SnThK2Se3S in #6 / GGA-PBEsol / longitudinal speed of sound in a polycrystal: 3.592 km/s / transverse speed of sound in a polycrystal: 2.045 km/s / elastic Debye temperature: 218.9 K
CdBeGeS2O2 in #5 / MACE-MPA-0+D3(BJ) (machine-learned potential) / bulk modulus: 76 GPa
ZnTi2N in #63 / WC / energy of formation: -1.3 eV per atom
TaSnTiSe6 in #156 / optB88-vdW (remark: doubtful: it includes the strain energy of another functional's geometry) / energy of formation: -0.7 eV per atom
BSiPN4 in #146 / AFQMC / cohesive energy: 5.717 eV/atom
CaV2Ga4 in I4/mmm / GGA-PBEsol / energy of formation: -0.3 eV per atom
HfTaCN in #160 / GGA-PBEsol (remark: doubtful) / resistivity at 300 K: 17 μΩ cm
AlCaAsO in #186 / MS-PBEl / energy of formation: -1.9 eV per atom
1T-HfSe2 in P-3m1 / rev-vdW-DF2 / volume: 25 Å³ per atom
Hf3N4 in R-3m / TASK / calculated band gap: 1.9 eV [measured: Hf3N4 (cubic Th3P4 type, I-43d): band gap = 1.8 eV (nearly direct; spectroscopy combined with theory, soft X-ray spectroscopy)]
zinc-blende MgO / DFT-LDA (remark: without LO-TO splitting) / top optical phonon: 522 cm⁻¹ [measured: MgO (rocksalt, Fm-3m): highest zone-centre phonon = 396 cm⁻¹ (single crystal, 300 K, infrared spectroscopic ellipsometry)]
HfSiO4 in #141 / GGA-PBEsol / volume: 11 Å³ per atom [measured: volume = 10.73 Å³/atom (diffraction)]